{"formula": "Zr2Ni3CuGa2", "sg": "P3m1", "case": "(11-20) surface, 8.2 Å film", "xc": "r²SCAN+rVV10", "computed band gap [eV]": 0.00}
{"formula": "K2MnI6", "sg": "Fm-3m", "xc": "PBEsol+DMFT", "computed band gap [eV]": 0.39}
{"formula": "tetragonal Mg2 Rh1", "sg": "I4/mmm, #139", "case": "(110)-oriented surface, 11.2 Å film", "xc": "WC", "computed band gap [eV]": 0.00}
{"formula": "Sc8Te7Se5", "sg": "Pm", "xc": "r²SCAN0", "computed band gap [eV]": 1.50}
{"formula": "triclinic Co3 Ni1 Pt4", "sg": "P1, #1", "xc": "hybrid DFT (HSE06)", "computed band gap [eV]": 0.00}
{"formula": "orthorhombic In2 Mg1 Rh3", "sg": "Cmmm, #65", "case": "(010)-oriented surface, 6.7 Å film", "xc": "DFT (PBEsol)", "computed band gap [eV]": 0.00}
{"formula": "rhombohedral Bi3 O6 Sc1", "sg": "R-3, #148", "xc": "AM05", "computed band gap [eV]": 2.43}
{"formula": "hexagonal yttrium orthophosphate", "sg": "P6222, #180", "measured": "YPO4 (I41/amd): optical gap = 8.55 eV (powder, 7 K, exciton peak in VUV luminescence excitation spectrum)", "xc": "hybrid DFT (HSE06)", "computed band gap [eV]": 6.30}
{"formula": "SnGe2", "sg": "I41/amd", "xc": "HISS", "computed band gap [eV]": 0.00}
{"formula": "trigonal Bi1 Cl6 Cs1 Pb1", "sg": "P312, #149", "case": "(11-20)-oriented surface, 14.6 Å film", "xc": "r²SCAN+rVV10", "computed band gap [eV]": 3.85}
{"formula": "orthorhombic Cd2 Hg1 S2 Se1", "sg": "Cmc21, #36", "case": "(100)-oriented surface, 6.3 Å film", "xc": "HISS", "computed band gap [eV]": 2.72}
{"formula": "monoclinic Au1 Co1 Hf2", "sg": "P21/m, #11", "case": "(010)-oriented surface, 4.2 Å film", "xc": "hybrid DFT (HSE06)", "computed band gap [eV]": 0.00}
{"formula": "monoclinic ordered Ga0.25In0.75Sb0.625P0.125As0.25", "sg": "Cm, #8", "xc": "DFT (PBEsol)", "computed band gap [eV]": 0.00}
{"formula": "monoclinic Bi2 O6 Ra1", "sg": "C2/m, #12", "xc": "mBJ", "computed band gap [eV]": 2.43}
{"formula": "La3Pt2Cu4", "case": "(001) film, about 8 Å thick ({10-11} on the underlying hexagonal axes), with Ag for the outermost Cu", "xc": "MVS", "computed band gap [eV]": 0.00}
{"formula": "tetragonal Al4 Cu1 Mo1", "sg": "P4/mmm, #123", "xc": "hybrid DFT (HSE06)", "computed band gap [eV]": 0.00}